Calculations on wolframite InTaO4 (P2/c) (on the r2SCAN structure) with HSE06 hybrid DFT yield a computed bandgap energy of 5.29 eV.
In experiments on V3Ge (Pm-3n), the band gap is 0 eV (a metal, no gap). Calculations on A15-type V3Ge with r2SCAN+rVV10 yield a computed bandgap energy of 0.00 eV.
Experimentally, Pb2Nb2O15Se4 (monoclinic) has a band gap of 3.15 eV. With DD-RSH-CAM with spin-orbit coupling, we obtain for Pb2Nb2O15Se4 (C2/c) (on the r2SCAN structure) a computed bandgap energy of 4.90 eV.
In the lab, CdTe (F-43m) shows a band gap of 1.47 eV (300 K). With HSE06 with spin-orbit coupling, we obtain for zinc-blende cadmium(II) telluride (on the r2SCAN+rVV10 structure) a computed bandgap energy of 1.27 eV.
With HSE06+D3, we obtain for Ca10Ge16B6O51 (Pba2) a computed bandgap energy of 5.11 eV.
Calculations on NaCl-type gadolinium monoarsenide (on the r2SCAN+rVV10 structure) with TASK yield a computed bandgap energy of 0.00 eV.
In experiments on SmK3As2S8 (C2/c), the band gap is 2.2 eV (UV/vis/NIR spectroscopy). Calculations on SmK3As2S8 (C2/c) (on the r2SCAN+rVV10 structure) with PBE0 (remark: 4f levels left out) yield a computed bandgap energy of 3.48 eV.
Calculations on Nb2K3AsSe11 (Cc) (on the r2SCAN+rVV10 structure) with an optimally tuned hybrid with spin-orbit coupling yield a computed bandgap energy of 2.17 eV.